DFT results

Calculations on In3B2As4Sb (R3m) with PBEsol yield a calculated electronic band gap of 0.00 eV.

Calculations on As2 Ca1 Sr1 Zn1 (Cmc21) (+0.8% biaxial strain parallel to (100)) with DD-r2SCANH yield a calculated electronic band gap of 1.61 eV.

In the lab, unstrained RuB2 (Pmmn) shows a band gap of 0 eV (a metal, no gap). Calculations on RuB2 (Pmmn) (-0.5% biaxial strain in the (010) plane) with optB86b-vdW yield a calculated electronic band gap of 0.00 eV.

Calculations on Ba5 In1 (P4/mmm) (-2.4% biaxial strain parallel to (100)) with HSE06 yield a calculated electronic band gap of 0.00 eV.

With HSE06, we obtain for Cd3MgSe2Te2 (P3m1) a calculated electronic band gap of 1.36 eV.

Calculations on ordered Ta0.375Nb0.625 (P4/mmm) with HSE12s+SOC yield a calculated electronic band gap of 0.00 eV.

Calculations on Cl2 Li1 Tl1 (Cmcm) with HSE06 yield a calculated electronic band gap of 4.22 eV.

With LDA, we obtain for H2 I1 Rb1 (Pmmn) a calculated electronic band gap of 3.83 eV.